Computed values

At the LDA level, WMoSb$_2$I$_2$ (P$\bar{6}$m2, No. 187) shows a ΔH$_f$ of 0.27 eV atom⁻¹.

According to GGA-PBE, Y$_2$ScInN$_4$ (I$\bar{4}$m2, No. 119) (remark: without LO-TO splitting) has a maximum zone-center phonon frequency (no LO-TO splitting) of 464 cm⁻¹.

According to PET-OMat-S (machine-learned potential), Ti3IrSi4 (Pm) (-1% uniaxial strain along [001]) has an E(ε) − E(0) of 0.470 meV/atom and a longitudinal stress in uniaxial tension (+) or compression (−) of -1.069 GPa.

At the r2SCAN+D3(BJ) level, sulfur (P3$_2$21, No. 154) (+0.75% biaxial strain in the (0001) plane) shows a minimum optical phonon frequency ω$_{min}$ at the Γ point (imaginary modes negative) of 21.71 cm⁻¹.

At the r²SCAN level, Ti3Ta3Ru4Cu2 (P-3m1) (+2.4% biaxial strain in the (0001) plane) shows a lattice constant a of 4.481 Å, a unit-cell parameter c of 10.58 Å, a ρ of 10.99 g/cc, an average nearest-neighbor distance of 2.623 Å, a minimum first-shell distance around Ti of 2.592 Å and a d$_{max}$ from Ti to its first coordination shell of 3.148 Å.

At the rev-vdW-DF2 level, boron nitride (Fmm2, No. 42) (-1.5% biaxial strain in the (010) plane) (remark: without LO-TO splitting) shows a maximum zone-center phonon frequency (no LO-TO splitting) of 1427 cm⁻¹. Measurements on unstrained BN (hexagonal, AA' stacking, P63/mmc) find a highest zone-centre phonon of 1366 cm⁻¹ (Raman spectroscopy).

At the r²SCAN level, Hf$_2$VNbO$_8$ (Pmm2, No. 25) shows a total magnetic moment per atom of 0.17 μ_B/atom.

According to MACE-MPA-0 (machine-learned potential), Y2O3 (P21/m) has a ΔH$_f$ of -3.62 eV atom⁻¹. Experimentally, Y2O3 (Ia-3) has a formation enthalpy of -1900 kJ/mol (298 K).

At the GGA-PBEsol level, AlSb (F-43m) (-3% uniaxial strain along [001]) shows a ρ of 4.278 g/cc, an average nearest-neighbor distance of 2.658 Å, a minimum first-shell distance around Sb of 2.658 Å, a d$_{max}$ from Sb to its first coordination shell of 2.658 Å and a mean ε$_{trans}$ of 1.040 %. In experiments on unstrained AlSb (sphalerite, F-43m), the density is 4.218 g/cm³.

According to RPBE, Pt$_3$Ni$_3$As$_2$ (P$\bar{4}$m2, No. 115) has an electronic density of states near the Fermi level (within about 0.2 eV) of 1.129 states/eV per atom.

At the PET-OMat-S (machine-learned potential) level, Zr$_2$AlN (P6$_3$/mmc, No. 194) shows an elastic stiffness constant C$_{44}$ of 93.66 GPa.

According to GGA-PBEsol, IrCo$_2$Ni (Pmmm, No. 47) (remark: not the ground state) has a calculated bandgap of 0.00 eV.

At the GGA-PBE level, HfSnO$_4$ (Cmmm, No. 65) (-0.5% uniaxial strain along [001]) shows a d$_{max}$ from Hf to its first coordination shell of 2.104 Å and a mean ε$_{trans}$ of 0.166 %.

According to GGA-PBEsol, potassium yttrium tetrafluoride (R$\bar{3}$m, No. 166) (-1.2% uniaxial strain along [11-20]) has a unit-cell parameter c of 20.81 Å, a ρ of 3.621 g/cc, an average nearest-neighbor distance of 2.281 Å, a minimum first-shell distance around Y of 2.139 Å, a d$_{max}$ from Y to its first coordination shell of 2.347 Å and a mean ε$_{trans}$ of 0.376 %. When unstrained KYF4 (trigonal, P31) is measured, the density is 3.49 g/cm³ (300 K).

At the SevenNet-l3i5+D3(BJ) (machine-learned potential) level, Ba$_2$SnTiO$_6$ (P4/mmm, No. 123) (started as P4/mmm) shows a ΔH$_f$ of -2.75 eV atom⁻¹.

At the SevenNet-l3i5 (machine-learned potential) level, CuAgBr$_2$ (R3m, No. 160) shows an atomic volume of 27.2 Å^3/atom.

According to r²SCAN, Ge3Sb2S3Te3 (Cm) (-0.75% biaxial strain in the (100) plane) has an atomic volume of 28.1 Å^3/atom.

According to GGA-PBEsol, Ta4NbN5 (P-6m2) has an atomic volume of 10.6 Å^3/atom.

According to GGA-PBEsol, molybdenum mononitride (P6$_3$/mmc, No. 194) (+4.5% shear strain between [11-20] and [1-100]) has a calculated bandgap of 0.00 eV. Experiment gives unstrained MoN (P63mc) a band gap of 0 eV (a metal, no gap).

According to LDA, Si$_2$CGe (P3m1, No. 156) (+1% biaxial strain in the (0001) plane) has an electronic density of states near the Fermi level (within about 0.4 eV) of 0.169 states/eV per atom.

At the GW (G0W0 from PBEsol) level, 6H-silicon carbide shows a calculated direct gap E$_g$,dir of 4.050 eV. Experiment gives SiC (cubic, F-43m) a smallest direct gap of 6.0 eV (300 K).

According to GGA-PBEsol, TaHf2C3 (P-3m1) has a ρ of 13.53 g/cc, an average nearest-neighbor distance of 2.260 Å, a lattice constant a of 3.213 Å, a unit-cell parameter c of 7.882 Å and a ⟨d⟩ from the Hf site to its 6 NNs of 2.291 Å.

According to LDA, beta′-AgZn (Pm-3m) has an electronic density of states near the Fermi level (within about 0.2 eV) of 0.236 states/eV per atom and a mean Fermi speed of 14.81 10⁵ m/s.

According to GGA-PBEsol, ScB$_2$P$_3$ (Cmcm, No. 63) has a calculated bandgap of 0.00 eV.

At the LDA level, Hf3ZrO8 (Pmm2) (+1% uniaxial strain along [001]) shows an atomic volume of 10.7 Å^3/atom.

According to PET-OMat-S (machine-learned potential), KCrSSe (R3m) has an atomic volume of 22.3 Å^3/atom.

At the GGA-PBEsol level, PbMgSeTe (R3m, No. 160) shows an atomic volume of 26.9 Å^3/atom.

At the GGA-PBEsol level, Ta$_3$SbSe$_{10}$ (P4mm, No. 99) shows a ΔH$_f$ of -0.06 eV atom⁻¹.

At the rigid-ion Morse (force field) level, tetragonal perovskite barium titanate (+0.75% biaxial strain in the (100) plane) (remark: doubtful) shows an atomic volume of 12.9 Å^3/atom. In experiments on unstrained BaTiO3 (P4mm), the volume is 12.86 Å³/atom (diffraction).

According to GGA-PBE, ordered PtGe$_{0.5}$Si$_{0.5}$ (Pmc2$_1$, No. 26) (+4.5% shear strain between [100] and [001]) has an average nearest-neighbor distance of 2.440 Å, a minimum first-shell distance around Si of 2.403 Å and a d$_{max}$ from Si to its first coordination shell of 3.021 Å.

According to LAK, K$_2$TaNbO$_6$ (Pmm2, No. 25) (remark: doubtful: it includes the strain energy of another functional's geometry) has a ΔH$_f$ of -2.90 eV atom⁻¹.

At the GGA-PBEsol level, GeSi$_2$O$_6$ (C2, No. 5) (+3% shear strain between [010] and [100]) shows an E(ε) − E(0) of 0.961 meV/atom and a shear stress component of 0.784 GPa.